{"compound": "B1 LuN", "method": "DFT-HSE06", "ΔHf [eV/atom]": -1.9, "experiment": "formation enthalpy = -72.2 kcal/mol (NaCl type)"}
{"compound": "NaCl-type AgF", "method": "PBE0", "ΔHf [eV/atom]": -1.1, "experiment": "formation enthalpy = -205 kJ/mol (at 298 K, from a thermochemical table)"}
{"compound": "N6 Sr1", "space_group": "No. 70", "method": "DFT (LDA)", "ΔHf [eV/atom]": -0.5, "experiment": "formation enthalpy = 1.7 kcal/mol"}
{"compound": "Cl3 In1", "space_group": "No. 12", "method": "B3LYP", "remark": "it relaxed far from the starting structure", "ΔHf [eV/atom]": -1.2, "experiment": "formation enthalpy = -1.392 eV/atom (298 K)"}